First-principles data

We ran PBE+U on LaGd₃O₄Cl₄ [#38] and found that its volume per atom is 18.4 Å3/atom.

When MgZnHg₆SeSTe₆ [#160] ((0001) in-plane biaxial strain of +1.5%) is calculated with DFT (PBEsol), the volume per atom is 32.0 Å3/atom.

When w-boron nitride [#186] (-3% [112̄0] uniaxial strain, lateral dimensions fixed) is calculated with HSE06@PBE, the calculated bandgap is 6.29 eV. When unstrained BN (hexagonal, P63/mmc) is measured, the band gap is 5.8 eV (direct).

We ran DFT (r2SCAN) on NaLaSn₂O₆ [#123] and found that its conduction-band effective mass is 0.25 m_0.

When CuZr [#8] ((010) in-plane biaxial strain of +3%) is calculated with DFT (r2SCAN), the D(E) averaged from about 0.2 eV below to about 0.2 eV above E_F is 0.982 states/eV per atom.

When magnesium chloride [#72] is calculated with PBE+D3(BJ), the theoretical density is 2.067 g cm⁻³, the avg. NN distance r_NN is 2.371 angstrom, the a-axis lattice constant is 6.153 angstrom, the cell parameter along the c axis is 6.480 angstrom and the mean Mg-site bond distance (CN = 4) is 2.371 angstrom. In the lab, MgCl2 (chloromagnesite, R-3m) shows a density of 2.325 g/cm³.

When a freestanding sheet of Mo₂S₃Se is calculated with HSEsol, the calculated smallest valence-to-conduction band gap at the same k-point is 2.236 eV.

When Hf2Zr2N3 [R3m] (-1.5% biaxial strain in the (10-10) plane) is calculated with DFT (PBE), the volume per atom is 13.4 Å3/atom.

When KNa₂LiO₂ [#107] is calculated with PBEsol+D4, the calculated bandgap is 1.75 eV.

When Ta₂TiVC₄ [#12] (+1.2% axial strain in the [010] direction) is calculated with DFT (PBEsol), the distance from Ta to its farthest first-shell neighbor is 2.206 angstrom and the mean lateral strain ε_lat is -0.275 %.

We ran DFT (PBE) on TiSiC2 [P3m1] (P3m1 order with 12% unlike pairs) and found that its theoretical density is 3.512 g cm⁻³, its avg. NN distance r_NN is 1.948 angstrom, its a-axis lattice constant is 3.207 angstrom and its cell parameter along the c axis is 21.22 angstrom.

We ran DFT-LDA on cubic gallium nitride ((110) in-plane biaxial strain of +1%) and found that its conduction-band effective mass is 0.16 m_0. Measurements on unstrained GaN (zincblende, F-43m) find an electron mass of 0.15 m_e (band edge).

When Pd [Fm-3m] is calculated with DFT (PBEsol), the D(E) averaged from about 0.2 eV below to about 0.2 eV above E_F is 2.138 states/eV per atom, the average electron speed at the Fermi level is 2.964 10⁵ m/s, the arithmetic mean of the Voigt and Reuss shear moduli is 51.34 GPa, the VRH Young's modulus is 142.2 GPa, the elastic constant C11 is 244.8 GPa and the elastic constant C12 is 185.9 GPa. In experiments on it, the shear modulus is 48.1 GPa (293 K), the Young's modulus is 112 GPa (fcc, 298 K), the C11 is 227.1 GPa (single crystal, 300 K) and the C12 is 176.1 GPa (fcc, 0 K).

We ran DFT (PBEsol) on B2 ruthenium aluminide and found that its D(E) averaged from about 0.2 eV below to about 0.2 eV above E_F is 0.782 states/eV per atom and its average electron speed at the Fermi level is 5.645 10⁵ m/s.

We ran AM05 on ReSTe [#216] and found that its calculated bandgap is 0.00 eV.

We ran revPBE on B6N5P [R3] and found that its calculated bandgap is 3.72 eV.

We ran DFT (PBE) on Ga₃AlN₄ [#215] (-0.5% axial strain in the [111] direction) and found that its static dielectric constant ε_0 is 10.2.

We ran DFT-LDA on Ca2Cd3Si [R-3m] (remark: doubtful: it includes the strain energy of another functional's geometry) and found that its formation energy is -0.28 eV per atom.

We ran DFT (PBE) on lanthanum dititanate pyrochlore and found that its calculated bandgap is 2.85 eV. In the lab, La2Ti2O7 (monoclinic perovskite, P21) shows a band gap of 3.8 eV.

When SiCO₄ [#65] is calculated with DFT-LDA, the conduction-band effective mass is 0.54 m_0.

We ran AM05 on BiVAs₂Br₂ [#25] (remark: doubtful: it includes the strain energy of another functional's geometry) and found that its formation energy is -0.24 eV per atom.

When Sn2ZnO3 [C2/m] is calculated with WC (remark: doubtful), the conduction-band effective mass is 0.68 m_0.

When InAlP₂ [#156] (lattice parameters set to GaAlP₂ values) is calculated with DFT (PBE), the avg. NN distance r_NN is 2.341 angstrom and the mean In-site bond distance (CN = 4) is 2.447 angstrom.

We ran DFT (PBEsol) on orthorhombic lithium indium diselenide ((010) in-plane biaxial strain of -2%) (remark: without LO-TO splitting) and found that its highest phonon wavenumber at q = 0 (without LO–TO splitting) is 365 cm-1.